B$_3$N$_2$P (I$\bar{4}$m2), under 10 GPa pressure
functional: rev-vdW-DF2
theoretical E$_{gap}$: 1.32 eV

MgZn$_2$O$_3$ (magnesium zinc oxide) (Immm)
functional: LAK
theoretical E$_{gap}$: 2.65 eV
experiment: MgZn2O3 (alloy, P63mc): band gap 3.99 eV (film, optical transmission)

CaIn$_2$O$_4$ (calcium indium oxide) (Fd$\bar{3}$m), under biaxial strain of -3.6% in the (001) plane
functional: HSE
theoretical E$_{gap}$: 3.56 eV
experiment: unstrained CaIn2O4 (Pnma): band gap 3.2 eV (powder, approximate, RuO2-loaded photocatalyst)

ordered Mg$_{0.75}$Zn$_{0.25}$O (Cmmm), under biaxial strain of -1% in the (001) plane
functional: evGW@r2SCAN
theoretical E$_{gap}$: 7.10 eV

ordered In$_2$S$_2$Te$_{0.5}$Se$_{0.5}$ (Imm2), strained +3% in shear between [010] and [001]
functional: TPSSh
theoretical E$_{gap}$: 2.34 eV

TeO3 (R-3c)
functional: r²SCAN
theoretical E$_{gap}$: 1.96 eV
experiment: band gap 3.1 eV (reanalysis of a published diffuse reflectance spectrum)

In2GaAlAs3P (Cm), +2% biaxial strain in the (001) plane
functional: MN15-L
theoretical E$_{gap}$: 1.20 eV

ordered Cd$_{0.5}$Zn$_{0.5}$S (R3m), under uniaxial strain of -2.4% in the [0001] direction, other dimensions fixed
functional: MVS
theoretical E$_{gap}$: 2.52 eV

ordered Ga$_2$Sb$_{0.5}$As$_{0.5}$Bi (I$\bar{4}$)
functional: HSE
theoretical E$_{gap}$: 0.00 eV

Sr$_2$BiTaO$_6$ (strontium bismuth tantalum oxide) (R$\bar{3}$)
functional: r2SCAN+D3(BJ)-ATM
theoretical E$_{gap}$: 2.77 eV

Fr$_2$HfF$_6$ (francium hafnium fluoride) (P$\bar{3}$m1)
functional: DD-r2SCANH
theoretical E$_{gap}$: 11.92 eV

Y$_4$NS$_3$ (I4/mmm)
functional: HSE12s
theoretical E$_{gap}$: 0.00 eV